Crystal  Space group  System  Method  Remark  Result  experimental value
CdHgS$_{2}$  P$\bar{4}$m2  at a pressure of 8 GPa  HSE06 hybrid DFT  -  calculated bandgap energy 1.34 eV  -
silicon phosphide (SiP)  C2/m  -1.5% axial strain in the [010] direction  r2SCAN+D3(BJ)  without LO-TO splitting  highest-frequency Γ mode without LO–TO splitting 560 cm^-1  unstrained SiP (Cmc21): highest zone-centre phonon 554 cm⁻¹ (polarised Raman)
YMn2Ge2  I4/mmm  -  BEEF-vdW  -  atomic volume 16.9 Å³ per atom  -
MgHg$_{3}$Te$_{4}$  P$\bar{4}$3m  -  DFT (PBEsol)  -  VRH shear modulus G 12.68 GPa; VRH-averaged elastic modulus E 34.42 GPa; highest Γ-point phonon frequency of the simulation cell 241.0 cm^-1; alloy formation enthalpy from the F$\bar{4}$3m parent compounds HgTe and MgTe 12.39 meV/atom; ν$_{H}$ 0.357; v$_{L}$ (polycrystal) 2.887 km s⁻¹  -
InAlS$_{2}$  Ima2  -  DFT-LDA  -  formation enthalpy -0.90 eV atom⁻¹  -
orthorhombic cesium lead bromide  -  +0.8% axial strain in the [001] direction  DFT (PBEsol)  -  atomic volume 36.8 Å³ per atom  unstrained CsPbBr3 (Pnma): volume 39.66 Å³/atom (293 K, diffraction)
TaNbPdNi  P4mm  -  DFT (PBEsol)  -  bulk elastic modulus 217 GPa  -
YHfCu4  P4/mmm  -  PET-OMAD-S (machine-learned potential)  without LO-TO splitting  highest-frequency Γ mode without LO–TO splitting 202 cm^-1  -
Ta2NbV2N5  P3m1  -  PET-OMAD-S (machine-learned potential)  -  bulk elastic modulus 311 GPa  -
ScPt$_{5}$Al$_{2}$  I4/mmm  in the unit cell of YPt$_{5}$Al$_{2}$  r2SCAN meta-GGA  -  min. optical phonon freq. at Γ (imag. as negative) 65.66 cm^-1  -
W$_{3}$Rh$_{2}$Pt  P3m1  -  mBEEF  -  formation enthalpy -0.01 eV atom⁻¹  -
Ag$_{2}$GeSe$_{2}$Te  Cmc2$_{1}$  -  PET-OMat-S (machine-learned potential)  -  atomic volume 28.5 Å³ per atom  -